Computed values

B2 TiRu (space group Pm-3m), +3% biaxial strain in the (110) plane | DFT-PBEsol | cell volume per atom 14.6 Å³ per atom; vs experiment: unstrained TiRu (Pm-3m): volume 14.47 Å³/atom (diffraction)
zinc blende cadmium telluride (space group F-43m, no. 216), at 4 GPa | DFT (LDA) | cell volume per atom 30.8 Å³ per atom; vs experiment: CdTe (F-43m) at ambient pressure: volume 34.01 Å³/atom (diffraction)
Cs2PbCl6 (space group Fm-3m), -2.4% biaxial strain in the (001) plane | DFT-PBEsol | cell volume per atom 30.6 Å³ per atom; vs experiment: unstrained Cs2PbCl6 (Fm-3m): volume 31.39 Å³/atom (diffraction)
wurtzite aluminum nitride (space group P63mc, no. 186), biaxially strained by +2% in the (0001) plane | PET-OMat-S (machine-learned potential) | cell volume per atom 10.9 Å³ per atom; vs experiment: unstrained AlN (P63mc): volume 10.43 Å³/atom (diffraction)
In3AlSb4 (space group P-4m2, no. 115) | DFT-PBEsol | cell volume per atom 33.2 Å³ per atom
GeSi3 (space group Fmm2, no. 42), +1% axial strain in the [100] direction | PET-OMat-S (machine-learned potential) | cell volume per atom 22.4 Å³ per atom
InCuS2 (space group P3m1, no. 156) | LAK | cell volume per atom 20.2 Å³ per atom; vs experiment: InCuS2 (I-42d): volume 21.20 Å³/atom (diffraction)
hcp silver (space group P63/mmc, no. 194), +3% axial strain in the [1-100] direction | EAM (force field) | cell volume per atom 17.3 Å³ per atom; vs experiment: unstrained Ag (P63/mmc): volume 17.81 Å³/atom (diffraction)
half-Heusler titanium nickel tin (space group F-43m, no. 216), at 5 GPa | MACE-MPA-0 (machine-learned potential) | cell volume per atom 16.9 Å³ per atom; vs experiment: TiNiSn (F-43m) at ambient pressure: volume 17.47 Å³/atom (diffraction)
GaAlAs2 (space group P3m1, no. 156), at 2 GPa | GFN1-xTB (tight binding) | cell volume per atom 22.1 Å³ per atom
AlBP2 (space group R3m, no. 160), biaxially strained by -0.5% in the (11-20) plane | DFT-PBE | cell volume per atom 16.3 Å³ per atom
Ti2PtAl (space group I4/mmm, no. 139) | DFT-PBEsol | cell volume per atom 15.2 Å³ per atom
LaZn (space group Pm-3m, no. 221) | DFT-PBEsol | cell volume per atom 25.1 Å³ per atom; vs experiment: volume 26.37 Å³/atom (diffraction)
LiH (lithium hydride) (space group Fm-3m, no. 225) | DFT-PBE | cell volume per atom 8.2 Å³ per atom; vs experiment: volume 8.45 Å³/atom (diffraction)
delafossite silver indium oxide (space group R-3m, no. 166), biaxially strained by +0.5% in the (0001) plane | CHGNet 0.3.0 (machine-learned potential) | cell volume per atom 15.6 Å³ per atom; vs experiment: unstrained AgInO2 (R-3m): volume 14.63 Å³/atom (diffraction)
TiMo3 (space group P4/mmm) | DFT (r2SCAN) | cell volume per atom 15.6 Å³ per atom
layered perovskite strontium orthotitanate, biaxially strained by -1% in the (001) plane | PET-MAD-S 1.6 (machine-learned potential) | cell volume per atom 13.4 Å³ per atom; vs experiment: unstrained Sr2TiO4 (I4/mmm): volume 13.58 Å³/atom (diffraction)
H-phase Ti2AlC | DFT (r2SCAN) | cell volume per atom 13.9 Å³ per atom
LaAl6 (space group Pm-3m) | MACE-MPA-0 (machine-learned potential) | cell volume per atom 31.4 Å³ per atom
BaMg2Sb2 (space group P-3m1, no. 164), biaxially strained by +0.8% in the (0001) plane | PBE+D3 | cell volume per atom 32.5 Å³ per atom; vs experiment: unstrained BaMg2Sb2 (P-3m1): volume 31.92 Å³/atom (diffraction)
sulvanite copper niobium selenide (space group P-43m, no. 215) | DFT (r2SCAN) | cell volume per atom 22.8 Å³ per atom
A15 Zr3Sn | MACE-MPA-0 (machine-learned potential) | cell volume per atom 21.9 Å³ per atom; vs experiment: volume 22.31 Å³/atom (diffraction)
W4Mo (space group R-3m) | DFT (r2SCAN) | cell volume per atom 15.9 Å³ per atom
Ni3Sc2S2 (space group R-3m, no. 166) | DFT (LDA) | cell volume per atom 14.0 Å³ per atom